Calculations on delafossite CuO2Rh with HSE06 hybrid DFT yield a calculated energy gap of 2.27 eV. Experimentally, CuO2Rh (R-3m) has an optical gap of 1.9 eV (roughly, at an unstated temperature, by diffuse reflectance, on a powder).

With DFT (PBEsol), we obtain for tetragonal Sc4Se3Si (space group #139) a calculated energy gap of 0.00 eV.

Calculations on orthorhombic Al3MgN3O (space group #31) with HSE06 hybrid DFT yield a calculated energy gap of 4.56 eV.

Calculations on monoclinic Ca2O7Ru2 (space group #4) with HSE06 hybrid DFT yield a calculated energy gap of 1.77 eV.

Calculations on BaS7 (space group C2) with HSE06 hybrid DFT yield a calculated energy gap of 2.73 eV.

With DD-r²SCANH with spin-orbit coupling, we obtain for beta-AgI (space group P63mc) a calculated energy gap of 3.01 eV. As measured, it has a band gap of 2.8 eV.

Calculations on cubic Bi3La3O11 (space group #201) with r2SCAN meta-GGA yield a calculated energy gap of 0.00 eV.

Calculations on PbPtS3 (space group Pnma) with HSE06 hybrid DFT yield a calculated energy gap of 0.84 eV.